At the DFT-PBEsol level, B2 RuGa (Pm-3m) shows a lattice constant a of 2.9902 Å. In experiments on it, a = 3.01 Å (diffraction).
At the DFT-r2SCAN level, boron-doped zinc blende GaN, 6.25 at.% on the cation sublattice (fully relaxed, single Ga45B3N48 SQS) (remark: not checked against measurements) shows a lattice constant a of 4.444 Å.
According to DFT-r2SCAN, In/Gd co-substituted wurtzite AlN with cation-site fractions of 16.7% In and 16.7% Gd (fully relaxed, single Al32In8Gd8N48 SQS) (remark: not checked against measurements) has a lattice constant a of 3.300 Å and a lattice constant c of 5.243 Å.
At the DFT (LDA) level, wz-AlN with a cation-site B concentration of 4.17% (film orientation (0001), 0% biaxial strain, Al46B2N48 simulation cell, one quasi-random structure) (remark: not checked against measurements) shows a lattice constant a of 3.067 Å and a lattice constant c of 4.911 Å.
According to DFT-PBEsol, charge-compensated La/Ge co-doped polar orthorhombic HfO2 (Pca2_1) with La on 12.5% and Ge on 6.25% of cation sites and vacancies on 3.12% of O sites (fully relaxed, single Hf26La4Ge2O62 SQS) (remark: not checked against measurements; the polar phase is strongly distorted) has a lattice constant a of 5.298 Å, a lattice constant b of 5.113 Å and a lattice constant c of 5.094 Å.
According to DFT (LDA), layered hexagonal (held flat) GaN with Zn on 4.17% of the cation sites and Hf on 4.17% of the cation sites (stress-free, one quasi-random Ga44Zn2Hf2N48 cell) (remark: not checked against measurements) has a lattice constant a of 3.298 Å and a lattice constant c of 4.672 Å.
According to DFT-r2SCAN, polar orthorhombic (Pca21) Hf0.5Zr0.5O2 with In on 3.12% of the cation sites and Ta on 3.12% of the cation sites (stress-free, one quasi-random Hf15Zr15InTaO64 cell) (remark: not checked against measurements) has a lattice constant a of 5.267 Å, a lattice constant b of 5.048 Å and a lattice constant c of 5.079 Å.
According to DFT (LDA), anatase TiO2 ((001) film strained 50% of the way to the lattice of CaRuO3, space group I41/amd, the ideal anatase cell's axes a ≤ b) (remark: not checked against measurements) has a lattice constant a of 3.757 Å, a lattice constant b of 3.757 Å, a lattice constant c of 9.403 Å and a volume per formula unit of 33.18 Å³.
According to r2SCAN+rVV10, layered hexagonal (held flat) Al0.67Sc0.33N with Mg on 2.08% of the cation sites and O on 2.08% of the anion sites (stress-free, one quasi-random Al31Sc16MgN47O cell) (remark: not checked against measurements) has a lattice constant a of 3.432 Å and a lattice constant c of 4.285 Å.
According to DFT-r2SCAN, CuAuSn (I4/mmm) has a lattice constant a of 4.118 Å and a lattice constant c of 12.793 Å.
According to DFT (LDA), layered hexagonal (held flat) GaN with Y on 33.3% of the cation sites (stress-free, one quasi-random Ga32Y16N48 cell) (remark: not checked against measurements) has a lattice constant a of 3.511 Å and a lattice constant c of 4.721 Å.
According to DFT (LDA), rutile-structured TiO2 ((111) film with in-plane lattice parameters fixed to those of RhO2, C2/m symmetry, ideal rutile axes ordered a ≤ b) (remark: not checked against measurements; its symmetry isn't settled) has a lattice constant a of 4.493 Å, a lattice constant b of 4.493 Å, a lattice constant c of 2.952 Å, a volume per formula unit of 29.78 Å³ and a largest deviation of a cell angle from 90° of 1.6 degrees.
According to r2SCAN+rVV10, polar o-Hf0.5Zr0.5O2 with 12.5% of the cations replaced by Ga and 3.12% of the O sites left vacant as compensation (film orientation (111), 0% biaxial strain, Hf14Zr14Ga4O62 simulation cell, one quasi-random structure) (remark: not checked against measurements) has a lattice constant a of 5.245 Å, a lattice constant b of 5.003 Å and a lattice constant c of 5.083 Å.
According to r2SCAN+rVV10, rutile TiO2 with 1 Sr for Ti and 1 O vacancy in 16 formula units (lowest arrangement found, stress-free, space group Cm, the ideal rutile cell's axes a ≤ b) (remark: not checked against measurements; the rutile cell is partly reconstructed; the rutile cell can't hold a distortion that may lower it) has a lattice constant a of 4.632 Å, a lattice constant b of 4.632 Å, a lattice constant c of 2.967 Å, a volume per formula unit of 31.82 Å³ and a largest deviation of a cell angle from 90° of 1.2 degrees.
At the DFT-r2SCAN level, wz-GaN with a cation-site Lu concentration of 8.33% (film orientation (0001), +2% biaxial strain, Ga44Lu4N48 simulation cell, one quasi-random structure) (remark: not checked against measurements) shows a lattice constant a of 3.293 Å and a lattice constant c of 5.151 Å.
According to DFT-r2SCAN, GaN with dual cation substitution by Zn (25%) and Zr (25%) in the layered-hexagonal (h-BN-type) phase, layers held planar (fully relaxed, single Ga24Zn12Zr12N48 SQS) (remark: not checked against measurements) has a lattice constant a of 3.450 Å and a lattice constant c of 4.716 Å.
According to r2SCAN+rVV10, BaTiO3 perovskite ((001) film coherently strained to SrVO3, space group P4mm, pseudocubic axes with a ≤ b) (remark: not checked against measurements) has a lattice constant a of 3.818 Å, a lattice constant b of 3.818 Å, a lattice constant c of 4.382 Å, a volume per formula unit of 63.89 Å³ and a mean bond angle at the anions that join octahedra of 168.8 degrees.
At the DFT-r2SCAN level, HfBe2 (P6/mmm) (remark: the lattice has imaginary phonons at 295 K in one or more functionals) shows a lattice constant a of 3.778 Å and a lattice constant c of 3.170 Å. In experiments on it, a = 3.788, c = 3.168 Å (AlB2 type).
At the DFT-r2SCAN level, InNbS2 (P-6m2) shows a lattice constant a of 3.325 Å and a lattice constant c of 8.714 Å.
According to DFT-r2SCAN, LuOsB2 (Pnma) (c > a > b) has a lattice constant a of 5.779 Å, a lattice constant b of 5.243 Å and a lattice constant c of 6.282 Å.
According to DFT-r2SCAN, polar o-HfO2 with 18.8% of the cations replaced by Fe and 4.69% of the O sites left vacant as compensation (fully relaxed, single Hf26Fe6O61 SQS) (remark: not checked against measurements) has a lattice constant a of 5.207 Å, a lattice constant b of 5.014 Å and a lattice constant c of 5.045 Å.
According to DFT-r2SCAN, Mg/Zr co-substituted wurtzite AlN with cation-site fractions of 16.7% Mg and 16.7% Zr (film orientation (0001), 0% biaxial strain, Al32Mg8Zr8N48 simulation cell, one quasi-random structure) (remark: not checked against measurements) has a lattice constant a of 3.247 Å and a lattice constant c of 5.051 Å.
At the DFT-r2SCAN level, Sr/Sn co-doped zinc-blende GaN (25% Sr and 25% Sn, as fractions of cation sites) (fully relaxed, single Ga24Sr12Sn12N48 SQS) (remark: not checked against measurements) shows a lattice constant a of 4.880 Å.
According to DFT-r2SCAN, SrTl2 (P63/mmc) has a lattice constant a of 5.123 Å and a lattice constant c of 8.325 Å. In experiments on it, a = 5.074, c = 8.217 Å (powder, diffraction).